FeSi-type PdAl by r²SCAN → density of states N(E) averaged over approximately E_F ± 0.2 eV 0.256 states/eV per atom, polycrystalline shear modulus in the Voigt-Reuss-Hill approximation 70.24 GPa, Young's modulus (Voigt–Reuss–Hill average) 184.7 GPa, second-order elastic constant C11 267.1 GPa, second-order elastic constant C12 115.4 GPa, second-order elastic constant C44 66.73 GPa
Cr3Si-type Nb3Pt, (110)-plane biaxial strain: -1% by r²SCAN → volume per atom 17.1 Å3/atom [experiment: unstrained Nb3Pt (Pm-3n): volume = 16.96 Å³/atom (diffraction)]
orthorhombic As1 P1 Rb2 Si1 [Ima2, No. 46], with the lattice vectors of K2SiAsP by HSE12s → calculated minimum vertical band gap 2.408 eV
LiNbO3-type zinc metagermanate [R3c, No. 161] by HSE06 → calculated minimum vertical band gap 3.698 eV, orientationally averaged effective hole mass (harmonic average) 2.758 m0
trigonal As1 Ga2 In4 P5 [P3m1, No. 156], +1.5% [1-100] uniaxial strain by GFN1-xTB (tight binding) → volume per atom 25.1 Å3/atom
rhombohedral Fe1 S6 Sc3 [R-3, No. 148], FM spin arrangement by HSE06 → largest local spin magnetic moment μ_spin 2.329 μB
monoclinic Cd2 Hg3 S2 Se2 Te1 [Pm, No. 6] by PET-OMAD-S+D3(BJ) (machine-learned potential) → ΔH_f -0.27 eV/atom
orthorhombic Al1 Co1 [Pnma, No. 62] by r²SCAN → volume per atom 11.7 Å3/atom
monoclinic Fe1 Se2 Tl1 [C2/m, No. 12], -1% [010] uniaxial strain by HSE06 (remark: not the ground state; doubtful) → strain energy E_s 0.644 meV atom⁻¹, uniaxial tensile stress (negative in compression) -0.766 GPa
cubic Co1 Ta1 [Pm-3m, No. 221], (001)-plane biaxial strain: -3% by r²SCAN+SOC (remark: not the ground state) → density of states N(E) averaged over approximately E_F ± 0.2 eV 0.468 states/eV per atom, largest local spin magnetic moment μ_spin 1.630 μB, magnitude of the largest atomic orbital magnetic moment 0.086 μB
orthorhombic Cu1 Ga2 Ti1 [Cmcm, No. 63], with the lattice vectors of ScCuGa2 by r²SCAN → bulk modulus B 86 GPa
orthorhombic Ni2 Si3 Ti1 Zr2 [Cmc2_1, No. 36] by MACE-MPA-0 (machine-learned potential) → bulk modulus B 152 GPa